DFT results

DFT-PBEsol predicts that a nanosheet of InSbSe2Te (lattice parameters set to BiSbSe2Te values) (remark: doubtful) has an E_vac − E_VBM of 5.47 eV.
PBE+D3(BJ) gives fcc copper a near-Fermi-level density of states (DOS, window half-width ≈ 0.2 eV) of 0.295 states/eV per atom, a mean carrier speed at the Fermi energy of 11.03 10⁵ m/s, a shear modulus (VRH average) of 60.98 GPa, a VRH-averaged elastic modulus E of 162.8 GPa, an elastic modulus C11 of 205.4 GPa and an elastic modulus C12 of 144.1 GPa. In the lab, Cu (Fm-3m) shows a shear modulus of 44.1 GPa (291 K), a Young's modulus of 120 GPa (fcc), a C11 of 170 GPa (fcc, single crystal, listed beside 0 K calculations) and a C12 of 123 GPa (fcc, single crystal, 298 K).
rev-vdW-DF2 gives SnZnS2 [P-6m2] a cell volume per atom of 27.9 Å³ per atom.
DFT-PBEsol predicts that BaAu2Se4 [I41/a] (remark: doubtful: it includes the strain energy of another functional's geometry) has a heat of formation of -0.61 eV per atom.
DFT-PBEsol predicts that Ca2Sc2CAs2 [P-6m2] (uniaxial strain ∥ [0001]: +3.6%, transverse dimensions constant) (remark: without LO-TO splitting) has a highest phonon wavenumber at q = 0 (without LO–TO splitting) of 390 cm⁻¹.
rev-vdW-DF2 gives Ti2Ag [I4/mmm] a theoretical VBM–CBM gap of 0.00 eV.
DFT-PBE gives InGaAl4As6 [P3m1] (lattice parameters set to InGaAl4P6 values) a theoretical VBM–CBM gap of 0.75 eV.
PET-OMat-S (machine-learned potential) gives LaMg2Ge2 [P-3m1] (remark: without LO-TO splitting) a highest phonon wavenumber at q = 0 (without LO–TO splitting) of 233 cm⁻¹.
DFT (LDA) predicts that glaserite-type K3NaSe2O8 [P-3m1] (uniaxial strain ∥ [1-100]: +3%, transverse dimensions constant) (remark: doubtful) has a direction-averaged hole mass mh (harmonic mean) of 4.659 m0.
EAM (force field) gives AlCu [R-3m] (+1% uniaxial strain along [0001]) a strain energy per atom of 0.819 meV atom⁻¹ and a uniaxial stress (+ tensile, − compressive) of 2.014 GPa.
PET-OMat-S (machine-learned potential) predicts that Pb2Se2VO8Cl [P21] (at 4 gigapascals) has a cell volume per atom of 15.2 Å³ per atom. Experiment gives Pb2Se2VO8Cl (P21) at ambient pressure a volume of 15.75 Å³/atom (293 K, diffraction).
rSCAN predicts that titanium orthosilicate (TiSiO4) [Cmmm] (remark: doubtful: it includes the strain energy of another functional's geometry) has a heat of formation of -3.00 eV per atom.
DFT-PBEsol gives HfTiSe4 [P-4m2] (remark: doubtful: it includes the strain energy of another functional's geometry) a heat of formation of -0.93 eV per atom.
DFT-PBEsol gives B1 scandium nitride (biaxial ε∥ = -1.5%, (001) plane) a cell volume per atom of 10.9 Å³ per atom. In experiments on unstrained ScN (Fm-3m), the volume is 11.39 Å³/atom (diffraction).
DFT-PBEsol gives ordered Na0.25Li0.75H [Pmmm] (biaxial ε∥ = +0.75%, (100) plane) a theoretical VBM–CBM gap of 3.08 eV.
DFT-PBEsol predicts that ordered Ge0.5Si0.5O2 [P21212] has an electron band mass of 0.33 m0.
DFT-PBE predicts that ordered Hf0.25Zr0.75O2 [I-42m] (ε_biax = +1.6% in the (110) plane, all other strains zero) has a mean nearest-neighbour distance of 2.071 Å, a shortest center-to-vertex distance in the Hf coordination polyhedron of 2.055 Å and a longest Hf–X distance (X = first-shell neighbor) of 2.067 Å.
DFT (LDA) predicts that α-titanium [P63/mmc] (remark: without LO-TO splitting) has a highest phonon wavenumber at q = 0 (without LO–TO splitting) of 207 cm⁻¹.
PET-OMat-S (machine-learned potential) predicts that B4N3P [Cm] has a lowest optical-branch frequency at the BZ center (negative for an imaginary mode) of 288.3 cm⁻¹.
DFT-PBEsol gives ordered In1.5Al0.5O3 [R3] a lowest optical-branch frequency at the BZ center (negative for an imaginary mode) of 133.1 cm⁻¹, a direction-averaged optical dielectric constant of 4.590 and an orientationally averaged refractive index in the long-wavelength limit of 2.142.
DFT-HSE06 predicts that a nanosheet of germanium diiodide (GeI2) has a conduction band minimum below the vacuum level of 3.69 eV.
DFT-PBE predicts that 2H-silicon carbide [P63mc] (under uniaxial strain of -1% in the [1-100] direction) has a lowest optical-branch frequency at the BZ center (negative for an imaginary mode) of 256.1 cm⁻¹ and a direction-averaged optical dielectric constant of 7.065. As measured, unstrained SiC (2H, P63mc) has an electronic permittivity of 6.84 (along c).
DFT-PBE predicts that B2NSb [R3m] has a cell volume per atom of 12.3 Å³ per atom.
PBEsol+SOC gives rock-salt SnS [Fm-3m] a theoretical VBM–CBM gap of 0.20 eV. In experiments on SnS (herzenbergite, Pnma), the band gap is 1.1 eV (indirect).
MACE-MPA-0 (machine-learned potential) predicts that Fe2Pt [R32] has a cell volume per atom of 13.6 Å³ per atom.
DFT-PBE gives α-silicon nitride [P31c] a cell volume per atom of 10.7 Å³ per atom. In the lab, Si3N4 (P31c) shows a volume of 10.49 Å³/atom (diffraction).
DFT-PBEsol gives MgZn5O6 [P3m1] (+3% uniaxial strain along [1-100]) a theoretical direct band gap of 0.880 eV.
SCAN predicts that ordered Ta0.25Nb0.75N [C2] (38% unlike-species pairs, C2 ordering) (remark: doubtful: it includes the strain energy of another functional's geometry) has an energy per atom referenced to the C2-ordered phase with 50% unlike pairs of -0.664 meV atom⁻¹.
optB88-vdW predicts that TaMo [Cmmm] (biaxial ε∥ = +1.6%, (001) plane) has a cell volume per atom of 17.1 Å³ per atom.
DFT (LDA) predicts that ordered Hg0.5Zn0.5S [P3m1] (at 8 gigapascals) has an a-axis lattice constant of 3.762 Å, a c-axis length of 32.15 Å, a crystallographic density Dx of 6.955 g/cm^3, a mean nearest-neighbour distance of 2.299 Å, a shortest center-to-vertex distance in the Zn coordination polyhedron of 2.220 Å and a longest Zn–X distance (X = first-shell neighbor) of 2.276 Å.
DFT-PBEsol gives CdHgZn2S4 [P3m1] an a-axis lattice constant of 3.944 Å, a c-axis length of 13.07 Å, a crystallographic density Dx of 5.394 g/cm^3 and a mean nearest-neighbour distance of 2.389 Å.
DFT-r2SCAN gives B11 ZrAg [P4/nmm] a heat of formation of -0.13 eV per atom.